L12 NbZn₃ by DFT-PBE -> volume 15.4 Å³ per atom [experimental value: volume = 15.22 Å³/atom (diffraction)]
tetragonal Li₄NbO₄ (I4/m, No. 87), at 4 gigapascals by DFT-PBEsol -> volume 10.1 Å³ per atom